Calculated properties

The neutral V_Ge defect in BaAlGe (#187) (24-atom cell) was studied in PBE, where its density of states within about 0.4 eV of the Fermi level equals 0.632 states/eV per atom.
When Zr (P63/mmc) is measured, the work function is 4.21 eV (polycrystal, thermionic). The (0001) surface of omega-Zr (P6/mmm) (11.4 Å film) was studied in rVV10, where its work function equals 3.7 eV.
Measurements on Li (Fm-3m) find a volume of 21.35 Å³/atom (diffraction). Li (#225) was studied in PBE, where its volume equals 20 Å³ per atom.
Pt₂GeSi (#51) was studied in PET-OMat-S (machine-learned potential), where its lowest optical phonon at the zone centre (negative if imaginary) equals 39.51 cm⁻¹.
The (010) surface plane of BiSb (#11) (11.2 Å film) was studied in PBE, where its electron affinity equals 4.3 eV.
The (010) surface plane of TaPtAl₂ (#26) (11.3 Å film) was studied in r2SCAN, where its density of states within about 0.2 eV of the Fermi level equals 0.682 states/eV per atom.
The (001) surface of monoclinic ZrO2 (P21/c) (5.3 Å film) was studied in HSE06@PBE, where its ionization potential equals 8.3 eV.
ZrTiTe₄ (#10) was studied in LDA (remark: doubtful), where its density of states within about 0.2 eV of the Fermi level equals 0.352 states/eV per atom.
Within PBEsol, an atomically thin sheet of HgGeCl₆ is found to have a lattice constant a of 6.408 Å, a mean distance to the nearest neighbour of 2.357 Å, a height between the outermost atoms of 2.741 Å and a mean distance from Cl to its nearest neighbour of 2.313 Å.
Within PBEsol, the neutral Cdᵢ defect in wurtzite CdO (36-atom cell) is found to have a largest shift of a host atom of 0.361 Å.
Within PBEsol, ScInGa₂O₆ (#146) is found to have a bulk modulus of 198 GPa.
Ba₂ZrTiO₆ (#123) was studied in PBEsol, where its volume equals 14 Å³ per atom.
Experimentally, MgHg2 (I4/mmm) has a formation enthalpy of -0.209 eV/atom (298 K, Knudsen effusion mass spectrometry). MgHg2 (C2/m) was studied in MACE-MPA-0 (machine-learned potential) (remark: doubtful: it relaxed to a cell whose proportions differ from the given one's by over 8%), where its energy of formation equals -0.1 eV per atom.
Within PBEsol, the (010) surface of Y2Hf2O7 (C2/m) (14.1 Å film) is found to have an ionization potential of 5.7 eV.
The (010) surface plane of Cd₂SnO₄ (#55) (14.9 Å film) was studied in PBEsol, where its electron affinity equals 5.4 eV.
Within PBE, the (100) surface plane of PbSnS₂ (#12) (20.6 Å film) is found to have an ionization potential of 4.3 eV.